DFT results

Task: estimate the r2SCAN result for In2PSb [I-42d, No. 122].
Answer: energy of formation -0.28 eV per atom

Task: estimate the GLLB-SC result for a freestanding sheet of Zr3S2Se4 [C2/m, No. 12] (3L).
Answer: hole mass (harmonic mean over directions) 0.242 m_e

Q: What does LDA give for the (101) surface of Ti2MoGe2 [P4/mbm] (12.3 Å film) (remark: doubtful: it includes the strain energy of another functional's geometry)?
A: The surface energy is 2.46 J/m².

Q: What does DD-RSH-CAM give for Te incorporated on the Zn sublattice in ilmenite-type zinc metagermanate (substituted fraction x = 1/8) (remark: doubtful)?
A: The calculated widest gap near the Fermi level is 2.648 eV.

Task: estimate the PBEsol+D3(BJ) result for copper germanium telluride (Cu2GeTe3) [Cm, No. 8].
Answer: density of states within about 0.4 eV of the Fermi level 0.240 states/eV per atom

Q: What does r2SCAN give for GeSiC [P-3m1, No. 164]?
A: The density of states within about 0.4 eV of the Fermi level is 0.088 states/eV per atom.

Task: estimate the HSE06 result for a neutral Cu interstitial in YPt2Cu2 [I4/mmm] (25-atom cell).
Answer: density of states within about 0.4 eV of the Fermi level 0.270 states/eV per atom

Q: What does PBEsol give for the (100) surface of Cu4Al [P21/m] (8.4 Å film)?
A: The work function is 4.32 eV.

Task: estimate the PBEsol result for a neutral P interstitial in Y2RuNi3P4 [P-4m2] (30-atom cell).
Answer: density of states within about 0.4 eV of the Fermi level 0.424 states/eV per atom

Task: estimate the PBEsol result for Ti3Fe2In [P4/mmm, No. 123].
Answer: density of states within about 0.4 eV of the Fermi level 0.707 states/eV per atom

Q: What does BEEF-vdW give for NiSe5SF2 [P1, No. 1]?
A: The mean electron mass is 1.07 electron masses.

Q: What does PBEsol give for Au4AgGa [P2/m, No. 10]?
A: The volume is 16.7 Å³ per atom.

Q: What does r2SCAN give for Ag incorporated on the Zn sublattice (6-fold site) in zinc orthotitanate (Zn2TiO4) [P4322, No. 95] (substituted fraction x = 1/8)?
A: The net spin moment of the cell is 1 μB and the largest spin moment on one atom is 0.454 μB.

Task: estimate the r2SCAN result for Sb substituting for Te in KTeOF3 [P21] (1 in 4).
Answer: calculated widest gap near the Fermi level 2.938 eV and calculated gap between filled and empty levels 1.303 eV

Q: What does r2SCAN give for a freestanding sheet of FePb2C6N6 [P-3, No. 147] (2L)?
A: The calculated smallest direct gap is 3.805 eV.

Task: estimate the r2SCAN result for Au3Ag2CuIn2 [Cm, No. 8].
Answer: bulk modulus 84 GPa

Q: What does r²SCAN-L give for a neutral Al-on-Ir antisite in Hf2IrAl3 [P63/mmc, No. 194] (36 atoms per supercell)?
A: The density of states within about 0.4 eV of the Fermi level is 0.728 states/eV per atom.

Task: estimate the SCAN result for a neutral vacancy on the Al sublattice (next to 12 Al, 1 Fe and 1 La) in LaFeAl11 [P-1, No. 2] (26-atom cell, chemical potentials of the pure elements) (remark: doubtful: it includes the strain energy of another functional's geometry).
Answer: defect formation energy 1.07 eV

Q: What does MS-PBEl give for Ge incorporated on the Mo sublattice in A15 Mo3Al (substituted fraction x = 1/24)?
A: The density of states within about 0.4 eV of the Fermi level is 0.497 states/eV per atom.

Task: estimate the N12 result for the (100) Hf3In4 surface [P4/mbm, No. 127] (15.2-Å-thick slab).
Answer: calculated band gap 0.00 eV

Task: estimate the PBEsol result for Hg3CdTe4 [Pc, No. 7].
Answer: volume 34.5 Å³ per atom

Q: What does r2SCAN give for a neutral vacancy on the Zr sublattice (site 3 of 3) in Zr5C3Sn2 [P-1, No. 2] (30 atoms per supercell)?
A: The mean outward shift of the defect site's first shell of neighbours is 0.167 Å and the largest shift of a host atom is 0.172 Å.

Task: estimate the PBEsol result for H substituting for N in antiperovskite Mn4N [Pm-3m] (1 in 7) (remark: doubtful: two programs disagree under PBEsol).
Answer: net spin moment of the cell 5.714 μB and largest spin moment on one atom 3.079 μB

Q: What does PBEsol give for the (110) SnPo surface [F-43m, No. 216] (12.7-Å-thick slab)?
A: The calculated band gap is 0.25 eV.

Q: What does LDA give for the (100) Hf2AlSi2 surface [Immm, No. 71] (3.8-Å-thick slab) (remark: doubtful: it includes the strain energy of another functional's geometry)?
A: The surface energy is 1.95 J/m².

Task: estimate the HSE06 result for the (100) U2Pt2In surface [P4/mbm, No. 127] (7.7-Å-thick slab) (remark: not the ground state; doubtful: it includes the strain energy of another functional's geometry).
Answer: surface energy 1.66 J/m²

Q: What does HSE06 give for the (110) Rh4Cu surface [I4/m, No. 87] (8.4-Å-thick slab)?
A: The density of states within about 0.2 eV of the Fermi level is 0.965 states/eV per atom.

Q: What does rev-vdW-DF2 give for CaPtGa6 [P4/mmm, No. 123]?
A: The density of states within about 0.4 eV of the Fermi level is 0.292 states/eV per atom.

Q: What does r²SCAN+SOC give for a neutral vacancy on the Au sublattice (11-fold site) in Au4Ag7 [P-6m2, No. 187] (33 atoms per supercell)?
A: The density of states within about 0.4 eV of the Fermi level is 0.254 states/eV per atom.

Q: What does HSE06 give for Sc incorporated on the Pt sublattice in pyrite-type platinum pernitride (substituted fraction x = 1/8)?
A: The calculated widest gap near the Fermi level is 1.264 eV and the calculated gap between filled and empty levels is 0.000 eV.

Q: What does r2SCAN give for Sc2Si2O7 [P21/c]?
A: The volume is 11.4 Å³ per atom.
Measurements on Sc2Si2O7 (C2/m) find a volume of 11.47 Å³/atom (diffraction).

Task: estimate the r²SCAN+SOC result for a neutral vacancy on the Zr sublattice (3-fold site) in Hf2Zr3N4 [P-3m1, No. 164] (36 atoms per supercell).
Answer: density of states within about 0.4 eV of the Fermi level 0.415 states/eV per atom